First-principles data

## Ba2TiSnO6 [Pmm2], +0.8% uniaxial strain along [001]
DFT (PBE) results
remark: doubtful
hole effective mass (harmonic mean over directions): 1.176 m0

## ordered Cd0.75Zn0.25S0.75Se0.25 [Ima2]
PET-OMat-S (machine-learned potential) results
bulk modulus: 54 GPa

## CoCu [P-6m2], uniaxially strained by -1.6% along [11-20]
MEAM (force field) results
energy relative to the unstrained structure: 1.947 meV per atom
uniaxial stress σ (positive in tension): -3.405 GPa

## ordered Hf0.25Zr0.25Ti0.5O2 [Pm], uniaxial strain ∥ [010]: +1.5%, transverse dimensions constant
HSE06+D3(BJ) results
calculated direct band gap: 4.546 eV

## ReMoO6 [P4/mmm]
PET-MAD-S 1.6 (machine-learned potential) results
bulk modulus: 229 GPa

## ZrSiC2 [P3m1]
DFT (r2SCAN) results
remark: doubtful
me*: 0.64 m0

## BN [P-6m2]
rev-vdW-DF2 results
G_Hill: 96.29 GPa
modulus of elasticity (Hill average): 235.0 GPa
relative total energy (R3m phase taken as zero): 0.07 meV per atom
expt.: BN (cubic, F-43m): shear modulus = 405 GPa (polycrystal, 298 K); BN (α, P63/mmc): Young's modulus = 84.83 GPa (ceramic, 298 K, hot-pressed, parallel to pressing direction)

## KNaSi7 [P3m1]
DFT (PBE) results
density: 2.364 g/cc
avg. NN distance rNN: 2.644 Å
cell parameter a: 6.206 Å
c-axis length: 5.447 Å
average first-shell bond length around the Si site: 2.847 Å

## Ni3Sb2Sn2 [C2/m], (100) plane strained biaxially by -2%
optB88-vdW results
atomic volume: 18.9 Å3/atom

## HgS3Sn [R-3]
PET-OMat-S+D3(BJ) (machine-learned potential) results
C44: 5.32 GPa
polycrystalline Poisson's ratio ν (Hill average): 0.355

## InScY4N6 [P-6m2]
DFT (PBEsol) results
atomic volume: 15.9 Å3/atom

## Co2NiSi3V3 [P3m1], uniaxially strained by -0.8% along [1-100]
DFT (PBE) results
total magnetic moment per atom: 0.04 μB/atom

## CSi3 [P-4m2], (001) plane strained biaxially by +1.2%
Tersoff (force field) results
remark: without LO-TO splitting
maximum zone-center phonon frequency (no LO-TO splitting): 844 1/cm

## TiO2 [P42/mnm], on the lattice of SnO2
DFT (LDA) results
softest optical mode frequency at q = 0 (negative if unstable): -313.1 1/cm

## Ag2In2Si [Cm]
DFT (PBEsol) results
cell parameter a: 9.238 Å
unit-cell edge length b: 4.116 Å
c-axis length: 6.528 Å
density: 8.043 g/cc
avg. NN distance rNN: 2.786 Å
β (conventional cell): 128.0 °

## SnBr2 [Pnma]
r²SCAN+rVV10 results
remark: doubtful
hole effective mass (harmonic mean over directions): 2.398 m0

## Ru3Ag [Cmmm]
DFT (PBEsol) results
softest optical mode frequency at q = 0 (negative if unstable): -60.20 1/cm

## AgHgNaO2 [I4mm]
DFT (PBE) results
DOS within ~0.2 eV of EF: 0.113 states/eV per atom

## Si5Sn [Imm2]
DFT (PBEsol) results
bulk modulus: 82 GPa

## GaN [P-6m2]
DFT (r2SCAN) results
calculated bandgap: 0.00 eV
expt.: GaN (P63mc): band gap = 3.44 eV (direct)

## HfPt2Se6 [P-3m1]
PBE+D3(BJ) results
E_form: -0.69 eV per atom

## Pt3Sn2Zn3 [Pmm2], (010) plane strained biaxially by -2%
DFT (PBEsol) results
atomic volume: 16.6 Å3/atom

## lanarkite-type MoO5Pb2, uniaxially strained by -2% along [010]
PET-OMat-S (machine-learned potential) results
atomic volume: 18.3 Å3/atom
expt.: unstrained MoO5Pb2 (C2/m): volume = 16.98 Å³/atom (diffraction)

## Fe4MnNi11 [Cm], (010) plane strained biaxially by +2.4%
MACE-MPA-0 (machine-learned potential) results
atomic volume: 11.5 Å3/atom

## AgAlOSe [Pmm2]
r²SCAN+D3(BJ) results
DOS within ~0.2 eV of EF: 0.123 states/eV per atom

## GeSi3Ti3V [Pm]
r²SCAN+SOC results
remark: doubtful: it includes the strain energy of another functional's geometry
E_form: -0.44 eV per atom

## SeSnTe2Zn2 [Cm]
DFT (LDA) results
remark: doubtful: it includes the strain energy of another functional's geometry
E_form: -0.27 eV per atom

## Ge2IrPt [Pmn21], under 9 GPa
DFT (PBEsol) results
atomic volume: 15.1 Å3/atom

## ReS2Te2Zr [P-6m2]
PBE+D3(BJ) results
atomic volume: 22.3 Å3/atom

## HfZr3O8 [R-3m]
DFT (PBE) results
me*: 0.89 m0

## AlCoO6Y2 [P-6m2]
DFT (r2SCAN) results
remark: not the ground state; doubtful: it includes the strain energy of another functional's geometry
E_form: -2.96 eV per atom

## TaWSe2Te2 [P3m1]
rev-vdW-DF2 results
cell parameter a: 3.488 Å
c-axis length: 13.54 Å
density: 9.057 g/cc
avg. NN distance rNN: 2.644 Å
smallest first-neighbour distance of tungsten: 2.574 Å
longest W bond length in the first coordination shell: 2.739 Å